Computed values

Task: estimate the r²SCAN result for Mg2WO5(001) in Cmcm.
Answer: surface energy per unit area 0.74 J m-2

Task: estimate the the study of adsorption in HSE06 (starting from r2SCAN's structures) result for the (010) surface of La2Ir2Ga in Cmce.
Answer: HSE06 ΔE_ads(H) -0.46 eV, HSE06 ΔE_ads(S) -2.605 eV and E_ads(H) − E_ads(S) (HSE06) 2.15 eV

Task: estimate the r²SCAN result for L12 Cu3Au.
Answer: formation energy per atom -0.04 eV per atom
In the lab, it shows a formation enthalpy of -28.45 kJ/mol (quoted from Orr).

Q: What does r²SCAN give for Sc2Zr2N3(101) in C2/m?
A: The surface energy per unit area is 1.63 J m-2.

Q: What does HSE give for La2MgMoO6 in P-1?
A: The calculated direct gap Eg^dir is 1.83 eV and the calculated fundamental gap including spin–orbit effects is 1.79 eV.

Q: What does r²SCAN give for MgGaAlO4(110) in P4_122?
A: The valence band maximum below the vacuum level is 6.50 eV.

Task: estimate the r2SCAN+rVV10 result for a neutral Se vacancy in TlCuHfSe3 in Cmcm (Se-rich chemical potentials).
Answer: E_form 2.76 eV

Task: estimate the r2SCAN+rVV10 result for Li6CaCl8 in Fm-3m.
Answer: elastic shear modulus 20 GPa and Young's modulus 50 GPa

Task: estimate the r²SCAN result for Fe2GeSi in P4/mmm.
Answer: density ρ 8.08 g/cm³, energy relative to competing phases 231 meV atom⁻¹, E_coh 4.42 eV per atom and D(EF) 0.11 per eV per atom

Task: estimate the r²SCAN result for a neutral N vacancy in HfZr3N2 in Amm2 (N-rich chemical potentials).
Answer: E_form 4.11 eV

Q: What does the study of adsorption in BEEF-vdW (on RPBE's structures) give for the (001) surface of MoSi2-type Hf2Cu in I4/mmm?
A: The BEEF-vdW uncertainty in the adsorption energy of OH is 0.28 eV, the BEEF-vdW ensemble spread of the Cl* binding energy is 0.17 eV and the standard deviation of E_ads(Cl) − E_ads(OH) over the BEEF-vdW ensemble is 0.15 eV.

Task: estimate the r2SCAN+DMFT at 600 K with a fixed double counting, paramagnetic result for HfFeGe in P-62m (double counting: fixed, kelvin: 600).
Answer: gap in the paramagnetic DMFT spectral function 0.0 eV

Q: What does r²SCAN give for Ca2H3Br in P-3m1?
A: The density ρ is 3.01 g/cm³, the energy relative to competing phases is 14 meV atom⁻¹ and the E_coh is 3.17 eV per atom.

Q: What does r²SCAN give for Ti3SiN(130) in Cmcm?
A: The surface energy per unit area is 1.88 J m-2.

Task: estimate the HSE result for CuTa3O8 in P2_1/c.
Answer: calculated direct gap Eg^dir 2.35 eV and calculated fundamental gap including spin–orbit effects 2.21 eV

Task: estimate the r2SCAN+rVV10 result for chalcopyrite ZnGeSb2.
Answer: density ρ 5.65 g/cm³, energy relative to competing phases 15 meV atom⁻¹ and E_coh 2.86 eV per atom

Q: What does r2SCAN+rVV10, against HSE06's band edges give for a Te vacancy in ZnIn2Te4 in I-4?
A: The donor transition level below the conduction band minimum is 1.58 eV, the energy of the defect's acceptor level (E_VBM = 0) is 1.34 eV and the energy separation between the deepest defect level and the nearest band edge is 0.39 eV.

Task: estimate the HSE result for Zn2FeV3O11 in P-1.
Answer: magnetic moment 0.00 μB per atom

Q: What does HSE give for ZrCuSiAs-type LaZnAsO in P4/nmm?
A: The calculated direct gap Eg^dir is 1.35 eV, the density ρ is 6.41 g/cm³ and the energy relative to competing phases is -119 meV atom⁻¹.
In the lab, it shows a band gap of 1.5 eV (tetragonal ZrCuSiAs-type, quoted from earlier work).

Task: estimate the r²SCAN result for AcHf4N6 in Cmcm.
Answer: B0 216 GPa

Q: What does r²SCAN give for Ba3Lu4O9 in R32?
A: The elastic shear modulus is 58 GPa and the Young's modulus is 150 GPa.

Q: What does r²SCAN give for rock-salt ScP in Fm-3m?
A: The density ρ is 3.35 g/cm³, the E_coh is 5.40 eV per atom and the D(EF) is 0.103 per eV per atom.
When it is measured, the density is 3.28 g/cm³ (X-ray) and the cohesive energy is 1062 kJ/mol, or 5.503 eV per atom (heats of formation).

Q: What does r2SCAN+rVV10 give for CdGa4P4S in R3m (remark: no self-trapped carrier was found)?
A: The self-trapping energy EST of a hole is 0.00 eV.

Q: What does r2SCAN+rVV10 give for Pb23TiSn8Te32 in Cm?
A: The elastic shear modulus is 24 GPa and the Young's modulus is 60 GPa.

Q: What does r²SCAN give for Rb2Ga2Sb2O7(0001) in P-3m1?
A: The valence band maximum below the vacuum level is 4.60 eV.

Q: What does r²SCAN give for Fe2MoO4 in Cm?
A: The formation energy per atom is -1.64 eV per atom.

Task: estimate the r²SCAN result for CaLu2Co9(01-18) in R-3m.
Answer: surface energy per unit area 1.88 J m-2

Q: What does r2SCAN+rVV10 give for Cd4ZnSe5 in R3m?
A: The hydrogenic donor ionization energy ED is 14.0 meV, the donor Bohr radius is 51.5 Å and the ε_static (point-charge screening) is 10.0.

Q: What does HSE give for Al5O6(BO3) in Cmc2_1?
A: The calculated direct gap Eg^dir is 6.84 eV, the density ρ is 2.94 g/cm³ and the energy relative to competing phases is -12 meV atom⁻¹.
In the lab, Al5O6(BO3) (Cmc21) shows a density of 2.92 g/cm³ (ceramic, 99% dense).

Task: estimate the GGA-PBEsol result for FeB-type HfSi in Pnma.
Answer: formation energy per atom -0.90 eV per atom
In the lab, it shows a formation enthalpy of -34 kcal/mol, or -0.737 eV/atom (298 K, listed as formation energy).

Task: estimate the r²SCAN result for Mn13Ge2 in C2/m.
Answer: average volume per atom 14.3 Å^3/atom

Task: estimate the PBE0 result for Lu2Mo3O12 in Pbcn.
Answer: average volume per atom 20.2 Å^3/atom